Formula	Symmetry	experiment	Functional	ΔEf [eV atom⁻¹]
orthorhombic TaCo2B4	Immm	-	r²SCAN	-0.5
orthorhombic OsNCl4	Cmc2_1	-	r²SCAN	-0.3
monoclinic NaYSe2	C2/m	-	r²SCAN	-2.0
BaCuBi	P63/mmc	-	r²SCAN	-0.7
K2HgTe	Fm-3m	-	r²SCAN	-0.9
Ca2H2O	P-3m1	-	r2SCAN+rVV10	-1.7
A-type Sm2O3	-	Sm2O3 (monoclinic, C2/m): formation enthalpy = -1823 kJ/mol, or -3.779 eV/atom (298 K)	r²SCAN	-3.7
trigonal HgPt2S3	P-3m1	-	r²SCAN	-0.4
orthorhombic YFe7Al5	Imm2	-	GGA-PBE	-0.3
orthorhombic ordered PtGe0.5Si0.5	Pmn2_1	-	r²SCAN	-0.6
triclinic Cd3Mn5O12	P1	-	GGA-PBE	-1.5
monoclinic Lu2BiOF7	Cm	-	HSE	-3.5
PbMo6S8	R-3	-	r²SCAN	-0.8
trigonal AlSBr	P3m1	-	r2SCAN+rVV10	-1.2
orthorhombic perovskite FeTiO3	-	FeTiO3 (R-3): formation enthalpy = -1237 kJ/mol, or -2.565 eV/atom (298 K, Kubaschewski's thermochemical tables)	r2SCAN+U	-2.5
orthorhombic Y2ScB5	Cmcm	-	GGA-PBE	-0.5